DFT results

Within PBEsol, CaMg2Bi2 [P-3m1] is found to have a lattice parameter a of 4.735 Å, a cell parameter along the c axis of 7.592 Å, a volumetric mass density of 5.707 g/cm3, an average nearest-neighbour interatomic distance of 2.988 Å, a minimum first-shell coordination distance d_min of Mg of 2.916 Å and a longest center-to-vertex distance in the Mg coordination polyhedron of 2.973 Å. Measurements on it find a = 4.73, c = 7.68 Å (diffraction) and a density of 5.8 g/cm³ (Al2CaSi2 type, direct density measurement).
Within PBE, In2GaNAs2 [P3m1] is found to have a lattice parameter a of 3.992 Å, a cell parameter along the c axis of 9.914 Å, a volumetric mass density of 5.622 g/cm3 and an average nearest-neighbour interatomic distance of 2.323 Å.
Within PBEsol, wurtzite beryllium selenide [P6_3mc] is found to have a lattice parameter a of 3.619 Å, a cell parameter along the c axis of 5.971 Å, a volumetric mass density of 4.314 g/cm3, an average nearest-neighbour interatomic distance of 2.221 Å, a minimum first-shell coordination distance d_min of Be of 2.221 Å and a longest center-to-vertex distance in the Be coordination polyhedron of 2.231 Å. Experimentally, BeSe (sphalerite, F-43m) has a density of 4.315 g/cm³.
TaNb2VO10 [Pm] (at 4.5 GPa) was studied in r2SCAN, where its lattice parameter a equals 3.747 Å, its b lattice parameter equals 3.657 Å, its cell parameter along the c axis equals 12.63 Å, its volumetric mass density equals 5.582 g/cm3, its average nearest-neighbour interatomic distance equals 1.859 Å and its minimum first-shell coordination distance d_min of Ta equals 1.889 Å.
Within PBEsol, CoNiSi2 [P4/mmm] is found to have a lattice parameter a of 2.773 Å, a cell parameter along the c axis of 5.545 Å, a volumetric mass density of 6.770 g/cm3, an average nearest-neighbour interatomic distance of 2.393 Å, a minimum first-shell coordination distance d_min of Co of 2.385 Å and a longest center-to-vertex distance in the Co coordination polyhedron of 2.385 Å.
InGaS3 [P63/mmc] was studied in r2SCAN, where its lattice parameter a equals 3.966 Å, its cell parameter along the c axis equals 15.53 Å, its volumetric mass density equals 4.407 g/cm3 and its average nearest-neighbour interatomic distance equals 2.457 Å.
Within rev-vdW-DF2, Pt3Se4Te2 [P3m1] (+1% biaxial strain parallel to (0001)) is found to have a lattice parameter a of 3.931 Å, a cell parameter along the c axis of 14.82 Å, a volumetric mass density of 9.678 g/cm3, an average nearest-neighbour interatomic distance of 2.606 Å, a minimum first-shell coordination distance d_min of Te of 2.660 Å and a longest center-to-vertex distance in the Te coordination polyhedron of 2.666 Å.
L10 iron palladium [P4/mmm] (at 7.5 GPa) was studied in PBEsol, where its lattice parameter a equals 2.633 Å, its cell parameter along the c axis equals 3.667 Å, its volumetric mass density equals 10.60 g/cm3, its average nearest-neighbour interatomic distance equals 2.613 Å, its minimum first-shell coordination distance d_min of Pd equals 2.613 Å and its longest center-to-vertex distance in the Pd coordination polyhedron equals 2.633 Å. Experimentally, FePd (L1_0, P4/mmm) at ambient pressure has a = 2.73, c = 3.73 Å (small primitive tetragonal cell).
Within PBEsol, Zn6S2Se3Te [Cm] (-3.6% uniaxial strain along [010]) is found to have a lattice parameter a of 13.21 Å, a b lattice parameter of 3.835 Å, a cell parameter along the c axis of 11.44 Å, a volumetric mass density of 5.213 g/cm3, an average nearest-neighbour interatomic distance of 2.380 Å and a minimum first-shell coordination distance d_min of S of 2.316 Å.
MgCd2CoO4 [Cm] was studied in PBEsol, where its lattice parameter a equals 5.830 Å, its b lattice parameter equals 3.373 Å, its cell parameter along the c axis equals 11.14 Å, its volumetric mass density equals 5.640 g/cm3, its average nearest-neighbour interatomic distance equals 2.018 Å and its ∠(a, c) of the conventional cell equals 90.23 deg.
PtCoO2 delafossite (uniaxial [0001] strain of +2%) was studied in PBEsol, where its lattice parameter a equals 2.790 Å, its cell parameter along the c axis equals 18.09 Å, its volumetric mass density equals 11.69 g/cm3, its average nearest-neighbour interatomic distance equals 1.925 Å, its minimum first-shell coordination distance d_min of Pt equals 2.020 Å and its longest center-to-vertex distance in the Pt coordination polyhedron equals 2.020 Å. In the lab, unstrained PtCoO2 (delafossite, R-3m) shows a = 2.82, c = 17.8 Å.
Within PBE+U, PbVCrO4 [Pnma] is found to have a lattice parameter a of 9.728 Å, a b lattice parameter of 3.134 Å and a cell parameter along the c axis of 10.99 Å.
CuCdGa4Bi4 [C222] (at 4.5 GPa) was studied in PBEsol, where its lattice parameter a equals 6.426 Å, its b lattice parameter equals 11.84 Å, its cell parameter along the c axis equals 6.001 Å, its volumetric mass density equals 9.389 g/cm3, its average nearest-neighbour interatomic distance equals 2.707 Å and its Cu-site bond length averaged over the 8 nearest neighbours equals 2.720 Å.
Within PBEsol, Sn2SSe [R-3m] (at 0.5 GPa) is found to have a lattice parameter a of 4.121 Å, a cell parameter along the c axis of 20.14 Å, a volumetric mass density of 5.859 g/cm3 and an average nearest-neighbour interatomic distance of 2.892 Å.
YReRu2Si2 [Cmmm] was studied in PBE, where its lattice parameter a equals 5.579 Å, its b lattice parameter equals 9.329 Å, its cell parameter along the c axis equals 3.782 Å, its volumetric mass density equals 9.000 g/cm3, its average nearest-neighbour interatomic distance equals 2.562 Å and its minimum first-shell coordination distance d_min of Re equals 2.484 Å.
Ge3SiO8 [C2/m] was studied in r2SCAN, where its lattice parameter a equals 8.696 Å, its b lattice parameter equals 5.656 Å, its cell parameter along the c axis equals 4.363 Å, its volumetric mass density equals 5.788 g/cm3, its average nearest-neighbour interatomic distance equals 1.823 Å and its ∠(a, c) of the conventional cell equals 90.18 deg.
LiFe2BiO4 [P4/nmm] was studied in PBE+U, where its lattice parameter a equals 7.015 Å and its cell parameter along the c axis equals 4.551 Å.
Within PBE, GeSi3 [Pm] (-4.5% biaxial strain parallel to (001)) is found to have a lattice parameter a of 6.475 Å, a b lattice parameter of 3.747 Å, a cell parameter along the c axis of 9.796 Å, a volumetric mass density of 3.288 g/cm3, an average nearest-neighbour interatomic distance of 2.319 Å and a minimum first-shell coordination distance d_min of Ge of 2.347 Å.
A 2D form of WMoSe4 was studied in PBEsol, where its lattice parameter a equals 3.269 Å, its b lattice parameter equals 5.663 Å, its average nearest-neighbour interatomic distance equals 2.518 Å and its thickness between the outermost atoms equals 3.338 Å.
CeYCo4Si4 [C2/m] (-1% biaxial strain parallel to (001)) was studied in LDA, where its lattice parameter a equals 10.26 Å, its b lattice parameter equals 3.799 Å, its cell parameter along the c axis equals 7.719 Å, its volumetric mass density equals 6.855 g/cm3, its average nearest-neighbour interatomic distance equals 2.375 Å and its minimum first-shell coordination distance d_min of Si equals 2.225 Å.
Fe5NiO8 [R-3m] (-0.5% biaxial strain parallel to (0001)) was studied in PBE (remark: not the ground state), where its lattice parameter a equals 5.930 Å, its cell parameter along the c axis equals 14.72 Å, its volumetric mass density equals 5.175 g/cm3, its average nearest-neighbour interatomic distance equals 1.957 Å, its minimum first-shell coordination distance d_min of Fe equals 1.916 Å and its longest center-to-vertex distance in the Fe coordination polyhedron equals 2.064 Å.
Co4GeSi3 [P2_1] (uniaxial [001] strain of +0.5%) was studied in PBEsol, where its lattice parameter a equals 6.264 Å, its b lattice parameter equals 4.435 Å, its cell parameter along the c axis equals 6.332 Å, its volumetric mass density equals 7.412 g/cm3, its average nearest-neighbour interatomic distance equals 2.312 Å and its minimum first-shell coordination distance d_min of Ge equals 2.357 Å.
EuPdZn2In2 [Cmcm] was studied in PBE+U, where its lattice parameter a equals 4.355 Å, its b lattice parameter equals 17.30 Å and its cell parameter along the c axis equals 7.117 Å.
Within PBEsol, MnFeNi [I4mm] (-1.5% biaxial strain parallel to (001)) (remark: doubtful) is found to have a lattice parameter a of 2.395 Å, a cell parameter along the c axis of 10.73 Å, a volumetric mass density of 9.142 g/cm3, an average nearest-neighbour interatomic distance of 2.395 Å, a minimum first-shell coordination distance d_min of Ni of 2.395 Å and a longest center-to-vertex distance in the Ni coordination polyhedron of 2.481 Å.